Simulation summary

[HSE06@PBE] HP3-SiS2 (110), 14.0 Å slab: ionisation energy = 7.54 eV
[PET-MAD-S 1.6 (machine-learned potential)] Ti3CN2 (001) (I4/mmm, tetragonal), 19.1 Å slab: specific surface energy = 1.33 J/m^2
[HSE06@PBE] rutile HfO2 (P42/mnm): calculated E_g^dir = 5.675 eV; vs experiment: HfO2 (monoclinic, P21/c): smallest direct gap = 5.61 eV (powder, 300 K, diffuse reflectance)
[PW91] Ga2AlPAs2 (I-4m2, tetragonal): CBM effective mass = 0.09 m_e
[LDA] TaMoS4 (P-3m1, trigonal), neutral vacancy on the S sublattice (VS) (site 2 of 4), 36-atom supercell (remark: doubtful): DOS within ~0.4 eV of E_F = 0.296 states/eV per atom
[GGA-PBEsol] PdPtS2 (100) (P2/m, monoclinic), 15.3 Å slab: conduction band minimum below the vacuum level = 5.39 eV
[GGA-PBEsol] Ge6S2SeTe3 (P1, triclinic), neutral vacancy on the Ge sublattice (VGe) (site 5 of 6), 24-atom supercell: calculated largest spacing between adjacent energy levels near the Fermi level = 0.486 eV, calculated electronic gap between occupied and empty levels = 0.000 eV
[r²SCAN] rock-salt ZnO (Fm-3m), (110) surface, 10.7 Å film (remark: doubtful: it includes the strain energy of another functional's geometry): specific surface energy = 1.78 J/m^2
[PBE+D3(BJ)] TlGaSeTe (P-3m1, trigonal), 2D sheet, 3 layers thick (remark: doubtful): vacuum work function = 4.76 eV
[PET-OMAD-S (machine-learned potential)] InTe (101) (I4/mcm, tetragonal), 5.4 Å slab (remark: doubtful): specific surface energy = 0.20 J/m^2
[GGA-PBEsol] TiNiGe2 (Pmn21, orthorhombic): DOS within ~0.2 eV of E_F = 0.487 states/eV per atom
[r²SCAN] Fe2Co (R32, rhombohedral): DOS within ~0.4 eV of E_F = 1.462 states/eV per atom
[r²SCAN] dhcp Co (0001), 6.0 Å slab: net magnetic moment μ = 1.83 Bohr magnetons per atom
[GGA-PBE] CoCrSi2 (100) (P21, monoclinic), 4.6 Å slab: specific surface energy = 2.41 J/m^2
[HSE06@PBE] Li9Bi2Sb (001) (Immm, orthorhombic), 7.0 Å slab: conduction band minimum below the vacuum level = 3.37 eV
[GGA-PBEsol] SnGeO4 (Pc, monoclinic): calculated largest spacing between adjacent energy levels near the Fermi level = 2.591 eV, calculated electronic gap between occupied and empty levels = 2.591 eV
[GGA-PBE] TaS2, Sc dopant on a Ta site (ScTa) in a sheet, in-plane biaxial strain ε = +4%, substitution fraction 1/12: vacuum work function = 6.05 eV
[PBE+D3(BJ)] Nb3WS4Te4 (R3m, rhombohedral) (remark: doubtful): DOS within ~0.4 eV of E_F = 0.586 states/eV per atom
[GGA-PBEsol] In2Ga3AlSb3As3 (Cm, monoclinic): ΔH_f = -0.16 eV/atom
[GGA-PBEsol] Li4SiGeO6 (010) (Cm, monoclinic), 14.2 Å slab: specific surface energy = 0.60 J/m^2
[GGA-PBE] Sn2SiGe3 (11-20) (P3m1, trigonal), hydrogen-terminated film, 4.2 Å thick: conduction band minimum below the vacuum level = 3.35 eV
[GGA-PBE] CaGe2O5 (P-1, triclinic), neutral vacancy on the Ge sublattice (VGe) (site 3 of 3), 32-atom supercell: mean outward displacement of first-shell atoms from the defect site = 0.173 Å, maximum host-atom displacement = 0.580 Å
[HSE] GeSSe (P3m1, trigonal), 2D sheet, 1L: calculated band gap E_g = 0.75 eV
[HSE] Te-I (0001), 10.0 Å slab: vacuum work function = 4.66 eV; vs experiment: Te (P3121): work function = 5 eV (photoelectric)
[GGA-PBE] GaAl4P5 (100) (I-4m2, tetragonal), 7.8 Å slab: calculated E_g^dir = 1.762 eV
[HSE] olivine LiFeAsO4 (Pnma) (remark: not the ground state): net magnetic moment μ = 0.57 Bohr magnetons per atom
[r²SCANh] ZrSnS4 (P2/m, monoclinic), 2D sheet, 3 layers thick: conduction band minimum below the vacuum level = 6.25 eV
[PET-MAD-S 1.6 (machine-learned potential)] NbWSe4 (P-3m1, trigonal), P dopant on a Se site (PSe) (site 4 of 4), sublattice concentration 1/24 (remark: doubtful: it includes the strain energy of another functional's geometry): ΔE_sub = 1.20 eV
[GGA-PBE] CdZn3O4 (11-20) (P3m1, trigonal), 8.4 Å slab: conduction band minimum below the vacuum level = 4.89 eV
[r²SCAN] HfZrTiN3 (Imm2, orthorhombic): DOS within ~0.2 eV of E_F = 0.386 states/eV per atom
[HSE] OsSbS (001) (P21/c, monoclinic), 8.7 Å slab: vacuum work function = 4.79 eV
[r²SCAN] HfNbZr2Ti2N6 (Pm, monoclinic): DOS within ~0.4 eV of E_F = 0.403 states/eV per atom